BaAuGa (P213): calculated and measured properties

Lattice constant a. Calculations give 6.971 Å with r2SCAN and 6.902 Å with PBEsol. Experiment gives 6.935 Å.